We ran MACE-MPA-0 (machine-learned potential) on trigonal ordered Sn0.625Si0.375 (P3m1) and found that its V/N is 29 Å^3/atom.
We ran PBE on trigonal ordered MgS0.875Se0.125 (P3m1) (+1% uniaxial strain along [1-100]) and found that its V/N is 24 Å^3/atom.
When orthorhombic PtNiGeSi (Pmn21) is calculated with PBEsol, the V/N is 14 Å^3/atom.
We ran PET-OMat-S (machine-learned potential) on trigonal GaAl2 (P-3m1) (+1.2% biaxial strain in the (0001) plane) and found that its V/N is 17 Å^3/atom.
When tetragonal In3O4Br (P4/mmm) is calculated with MACE-MPA-0 (machine-learned potential), the V/N is 16 Å^3/atom.
We ran MACE-MPA-0 (machine-learned potential) on rhombohedral Au4Zn (R-3m) (+2.4% biaxial strain in the (0001) plane) and found that its V/N is 18 Å^3/atom.
When tetragonal Cr2Ga (I4/mmm) is calculated with SevenNet-l3i5 (machine-learned potential), the V/N is 13 Å^3/atom.
When rhombohedral NaAuC2N2 (R-3) (at 5 GPa) is calculated with SevenNet-l3i5 (machine-learned potential), the V/N is 15 Å^3/atom.
When monoclinic PtVGeSi (Pm) (-3% biaxial strain in the (001) plane) is calculated with rev-vdW-DF2, the V/N is 15 Å^3/atom.
When monoclinic Co2Ni3Cu2 (Cm) (-0.8% uniaxial strain along [001]) is calculated with PBEsol, the V/N is 11 Å^3/atom.
When rhombohedral AuFeOS (R3m) is calculated with rev-vdW-DF2, the V/N is 15 Å^3/atom.
We ran PBE on zinc-blende GaAs (F-43m) (-2% uniaxial strain along [001]) and found that its V/N is 24 Å^3/atom. When unstrained GaAs (F-43m) is measured, the volume is 22.59 Å³/atom (diffraction).
We ran GFN1-xTB (tight binding) on rhombohedral ordered Sn0.2Ge0.2Si0.6 (R3m) and found that its V/N is 24 Å^3/atom.
We ran PBE on rocksalt YP and found that its V/N is 23 Å^3/atom. Experiment gives YP (Fm-3m) a volume of 22.57 Å³/atom (diffraction).
We ran MACE-MPA-0 (machine-learned potential) on monoclinic Ru2Co2NiSi10 (Cm) (+2% biaxial strain in the (001) plane) and found that its V/N is 14 Å^3/atom.
We ran rev-vdW-DF2 on trigonal Sn2Si4C5Ge (P3m1) (+1% biaxial strain in the (0001) plane) and found that its V/N is 14 Å^3/atom.
We ran PBEsol on rhombohedral RuCo3 (R-3m) (-3% biaxial strain in the (0001) plane) and found that its V/N is 11 Å^3/atom.
We ran PBE on hexagonal NbC (P-6m2) and found that its V/N is 12 Å^3/atom. As measured, NbC (Fm-3m) has a volume of 11.16 Å³/atom (diffraction).
We ran GFN1-xTB (tight binding) on monoclinic Ga3Al4P2As5 (Cm) (-3% biaxial strain in the (010) plane) and found that its V/N is 22 Å^3/atom.
We ran optB88-vdW on monoclinic Hf3Se4Te2 (C2/m) (at 1.5 GPa) and found that its V/N is 27 Å^3/atom.
We ran PET-MAD-S 1.6 (machine-learned potential) on orthorhombic Hf2TiN3 (Immm) (+3% biaxial strain in the (010) plane) and found that its V/N is 12 Å^3/atom.
We ran rev-vdW-DF2 on rhombohedral ZrSnPtSe6 (R3) and found that its V/N is 25 Å^3/atom.
We ran PBEsol on rhombohedral CoGe (R-3m) and found that its V/N is 12 Å^3/atom.
We ran PBEsol on tetragonal ordered Hf0.75Zr0.25O2 (P-42m) (-2% uniaxial strain along [001]) and found that its V/N is 11 Å^3/atom.
We ran SevenNet-0 (machine-learned potential) on W2MoGeSi5 (Cm) (+1.5% uniaxial strain along [001]) and found that its V/N is 14 Å^3/atom.
When monoclinic In2AuSb3 (Cm) (P1 order) is calculated with PET-OMat-S (machine-learned potential), the V/N is 34 Å^3/atom.
We ran PBE+D3(BJ) on Nb2O5 (P21/m) (+2.4% uniaxial strain along [100]) and found that its V/N is 13 Å^3/atom. As measured, unstrained Nb2O5 (C2/c) has a volume of 11.91 Å³/atom (diffraction).
When Y3Sc2In3N8 (Cm) (+3% biaxial strain in the (010) plane) is calculated with r2SCAN, the V/N is 14 Å^3/atom.
We ran PBEsol on hexagonal W5Ge3 (P63/mcm) (+1% biaxial strain in the (10-10) plane) and found that its V/N is 15 Å^3/atom.
When trigonal Sn3SSe2 (P-3m1) is calculated with vdW-DF-C09, the V/N is 26 Å^3/atom.
When CuGaSSe (P3m1) (+1.5% uniaxial strain along [0001]) is calculated with r2SCAN, the V/N is 21 Å^3/atom.
When monoclinic In3Ga3As5Sb (Cm) (+1.5% uniaxial strain along [010]) is calculated with GFN1-xTB (tight binding), the V/N is 26 Å^3/atom.